crystal	symmetry	case	theory	remark	result	experimental value
Zr3O2	-	(10-11) film, about 12 Å thick, with Ti for the outermost Zr	HSE03	-	largest on-site spin moment 0.642 μB	-
scandium chromite	Pnma, orthorhombic	(001) surface plane, 5.0 Å thick	GGA-PBEsol	not the ground state	largest on-site spin moment 2.352 μB	-
KMnSbI6	P312, trigonal	(11-20) surface plane, 11.3 Å thick	HSE	doubtful: the result may have an error that comes from the set-up or the analysis	largest on-site spin moment 4.664 μB	-
neptunium dioxide	Fm-3m, cubic	-	HSE	-	largest on-site spin moment 2.667 μB	-
rhombohedral neodymium oxyfluoride	-	(0001) surface plane, 19.5 Å thick	GGA-PBEsol	doubtful: the run may have ended in a false, metastable or unconverged electronic or spin state	largest on-site spin moment 2.894 μB	-
Yb2MnS4	Fd-3m	neutral Yb vacancy, 28-atom cell	GGA-PBEsol	-	largest on-site spin moment 3.434 μB	-
Ba3LaRu2O9	P63/mmc	-	r²SCAN	-	largest on-site spin moment 0.887 μB	ordered moment = 1.3 μB (6-layer polytype, for Ru, 1.5 K, neutron powder diffraction)
LaCrF6	Fm-3m	-	RS-DDH	-	largest on-site spin moment 2.595 μB	-
Sr4RuGaO8	Cmmm, orthorhombic	-	GGA-PBEsol	not the ground state	largest on-site spin moment 1.577 μB	-
RbK2TeH	P4/mmm, tetragonal	Bi replacing Te (Bi_Te), 1-in-8 replacement	TASK	doubtful: differences from other cells or methods may come from unequal k-meshes, smearings or other settings	largest on-site spin moment 0.359 μB	-
K2CuNiF6	I4/mmm, tetragonal	-	optB88-vdW	-	largest on-site spin moment 1.327 μB	-
PbMn2O6	P-31m, trigonal	(11-20) surface plane, 4.9 Å thick	GGA-PBEsol	not the ground state	largest on-site spin moment 1.495 μB	-
IrNiO4	I41md, tetragonal	(110) surface plane, 4.4 Å thick	r²SCAN	doubtful: the cell isn't fully relaxed	largest on-site spin moment 1.594 μB	-
Ba2V3O9	P21, monoclinic	-	r2SCAN+D3(BJ)-ATM	-	largest on-site spin moment 0.768 μB	-
VP2O7	C2/c	-	GGA-PBEsol	-	largest on-site spin moment 0.732 μB	-
FeNiTe	P-3m1, trigonal	-	rVV10	doubtful: differences from other cells or methods may come from unequal k-meshes, smearings or other settings	largest on-site spin moment 2.483 μB; MCA energy (positive for easy-axis anisotropy) 0.024 meV per atom; magnetocrystalline anisotropy energy per unit volume (positive values favor an easy axis) 0.213 MJ/m³	-